DFT results

As measured, unstrained LiNbO3 (R-3) has a highest zone-centre phonon of 738 cm⁻¹ (powder, Raman scattering). At the r2SCAN level, ferroelectric LiNbO3 [R3c, #161] (+1.2% axial strain in the [0001] direction) (remark: without LO-TO splitting) shows a top zone-centre optical mode of 886 cm-1.